Calculated properties

strontium indium oxide Sr6In2O [Fm-3m, #225] by PBEsol → Poisson's ratio (Hill average) 0.341
TiMnRuAl intermetallic [F-43m, #216], moments aligned in the same direction by PBEsol → lattice constant a 5.971 Å, density 7.205 g/cm³, mean distance to the nearest neighbour 2.585 Å
aluminum vanadate (AlVO4) [I41/amd, #141] by N12-SX → onset of strong absorption (10 per μm) 4.708 eV, reflectance at 589 nm 13.00 %, refractive index at 589 nm 2.128, extinction coefficient at 589 nm 0.000, refractive index at 193 nm 2.231, extinction coefficient at 193 nm 0.869
Cu3GeTe4 [I-42m, #121] by PET-OMat-S (machine-learned potential) → energy of formation -0.12 eV/atom
TaW3Mo4Ru4Pt4 [Immm], -1.5% biaxial strain in the (001) plane by PBEsol (remark: doubtful) → energy relative to the unstrained cell 11.11 meV/atom
cadmium beryllium selenide Cd3BeSe4 [R3m, #160] by HSE06 → density 5.302 g/cm³, mean distance to the nearest neighbour 2.496 Å, lattice constant a 4.160 Å, lattice constant c 41.50 Å, mean distance from the Be site to its 4 nearest neighbours 2.407 Å
V5MnFe4 intermetallic [P4/mmm, #123] by WC (remark: doubtful) → density of states within about 0.2 eV of the Fermi level 1.316 states/eV per atom, spin polarisation near the Fermi level 0.86 %, largest spin moment on one atom 0.907 μB
Hf3Ir [Pm-3n] by PBEsol → density of states within about 0.2 eV of the Fermi level 1.137 states/eV per atom
HfFe6Ge6 [P6/mmm], -0.8% biaxial strain in the (10-10) plane by BLYP → net moment 0.66 μB/atom
germanium selenide (GeSe) [P63/mmc, #194] by HSE06 (remark: doubtful: it includes the strain energy of another functional's geometry) → energy of formation -0.07 eV/atom; vs observed: GeSe (Pnma): formation enthalpy -50.3 kJ/mol (298.15 K)
C3Nb5TaTe6 [Cm, #8] by rev-vdW-DF2 (remark: doubtful: it includes the strain energy of another functional's geometry) → energy of formation -0.51 eV/atom
WCo5Pd2 intermetallic [Fmmm, #69] by MACE-MPA-0 (machine-learned potential) → lowest optical phonon at the zone centre (negative if imaginary) 83.02 cm⁻¹
niobium pentaiodide (NbI5) [P-1, #2], P = 8 GPa by r2SCAN+D3(BJ) → lattice constant a 6.471 Å, lattice constant b 7.043 Å, lattice constant c 9.566 Å, density 6.679 g/cm³, mean distance to the nearest neighbour 2.663 Å, shortest distance from Nb to its first shell of neighbours 2.605 Å; vs observed: NbI5 (P-1): a = 7.591, b = 10.322, c = 6.977 Å (X-ray diffraction, on the paper's own axes); NbI5 (monoclinic, P21/c) at ambient pressure: density 5.32 g/cm³ (298 K)
InScAl2N4 [P3m1] by PBEsol → density 4.439 g/cm³, mean distance to the nearest neighbour 1.965 Å, lattice constant a 3.309 Å, lattice constant c 10.64 Å, mean distance from the Sc site to its 4 nearest neighbours 2.049 Å
TiCoNi2 intermetallic [P4/mmm, #123], +2% biaxial strain parallel to (001), zero out-of-plane strain by EAM (force field) → energy relative to the unstrained cell 8.433 meV/atom, mean in-plane stress, positive in tension 5.098 GPa
HfNbSn2TaZr [Aem2, #39] by rev-vdW-DF2 → density of states within about 0.4 eV of the Fermi level 0.602 states/eV per atom
V2CrTi intermetallic [P4/mmm, #123] by PET-OMat-S (machine-learned potential) → volume 13.7 Å³/atom
zirconium titanium nitride ZrTiN2 [C2/m, #12] by r2SCAN → shortest distance from Ti to its first shell of neighbours 2.128 Å, longest distance from Ti to its first shell of neighbours 2.279 Å
Fe5InAl4 intermetallic [P4/mmm, #123] by LDA → net moment 0.49 μB/atom
Pd5AuSn3 intermetallic [P63/mcm, #193] by PET-OMAD-S (machine-learned potential) → elastic constant C44 20.19 GPa, Poisson's ratio (Hill average) 0.398, longitudinal speed of sound in a polycrystal 3.963 km/s, transverse speed of sound in a polycrystal 1.635 km/s, elastic Debye temperature 215.1 K
Zn3MgS4 [Cmmm] by HSE06 → computed band gap 0.82 eV; vs observed: Zn0.75Mg0.25S (alloy, P63mc): band gap 3.95 eV (film, 300 K, optical transmission)
Fe2Pt intermetallic [C2/m, #12], P = 6 GPa by PBEsol → lattice constant a 8.889 Å, lattice constant b 2.747 Å, lattice constant c 6.553 Å, density 13.62 g/cm³, mean distance to the nearest neighbour 2.469 Å, shortest distance from Fe to its first shell of neighbours 2.406 Å
Co4NiCu [P-6] by PET-OMat-S (machine-learned potential) → energy of formation 0.07 eV/atom
HfMnCoSn intermetallic [F-43m, #216], using the TiMnCoSn cell parameters by LDA → density of states within about 0.2 eV of the Fermi level 0.222 states/eV per atom, mean Fermi velocity 1.764 10⁵ m/s, largest spin moment on one atom 0.000 μB